compound  space group  case  measured  method  remark  result
tetragonal In8S  I4/mmm, No. 139  -  -  r2SCAN meta-GGA  -  cell volume per atom 25.9 A^3/atom
hexagonal LaPd5  P6/mmm, No. 191  (11-20) facet  -  DFT (PBEsol)  -  electron work function 4.39 eV
D019 WIr3  -  -  -  r2SCAN meta-GGA  -  shear modulus 211 GPa; Young's modulus 534 GPa
cubic BaLa2O4  Fd-3m, No. 227  (100) facet  -  r2SCAN meta-GGA  may be polar  surface energy per unit area 1.04 J m-2
Au4Mo5O17  P-1  no spin  -  HSE06 hybrid DFT  -  calculated E_g^dir 2.33 eV; mass per unit volume 5.95 g/cc
tetragonal CuBe2GaTe4  I-42m, No. 121  -  -  AMSET without the carriers' screening of phonons (r2SCAN's bands fitted to HSE06's, with spin-orbit coupling)  -  POP share of the total hole scattering rate at room temperature (pure crystal) 93 %; AMSET p-type PF_best/PF_worst at room temperature and the optimal doping for the best axis 1.0; maximum p-type power factor along the best axis at room temperature from AMSET 12.3 μW/(cm K²); AMSET electrical conductivity at room temperature for a hole concentration of 10¹⁹ cm⁻³ 185 S/cm; hole drift mobility μ computed using AMSET at a carrier density of 10¹⁹ cm⁻³ and 300 K 116 cm² V⁻¹ s⁻¹
rhombohedral Ti3Ru4Si  R-3m, No. 166  (01-18) facet  -  r2SCAN meta-GGA  -  surface energy per unit area 2.75 J m-2
Zr3SnO8  I-42m  -  -  an optimally tuned hybrid with spin-orbit coupling  -  calculated bandgap energy 5.96 eV
CaF2-type PtGa2  -  -  -  r2SCAN meta-GGA  -  shear modulus 24 GPa; Young's modulus 69 GPa
cubic NbO  Pm-3m, No. 221  -  volume = 12.44 Å³/atom (diffraction)  r2SCAN meta-GGA  -  cell volume per atom 12.5 A^3/atom
Bi2Ge2Se5  P-3m1  -  -  r2SCAN+D4  -  cell volume per atom 26.4 A^3/atom
Tl3BSe2S  P21/m  (001) surface  -  r2SCAN+rVV10  -  surface energy per unit area 0.26 J m-2
orthorhombic Mg3WN4  Pmn21, No. 31  -  -  an optimally tuned hybrid (PBE-based)  -  optimally tuned short-range exact-exchange fraction 20.5 %; spread of the Wannier function used for tuning 1.63 Å²
orthorhombic LaRh3Sb2  Pnma, No. 62  -  -  r2SCAN meta-GGA  -  cell volume per atom 20.5 A^3/atom
Ni2GeSi  P21/m  -  -  r2SCAN meta-GGA  -  width of the hyperbolic energy window 0.00 eV; chroma C* 5; L* 78; CIELAB a* -1; b* (yellowness/blueness) 5; lowest plasma energy E_p over electric-field directions 4.74 eV
tetragonal LaYIn6  P4/mmm, No. 123  (113) facet  -  r2SCAN meta-GGA  -  electron work function 3.67 eV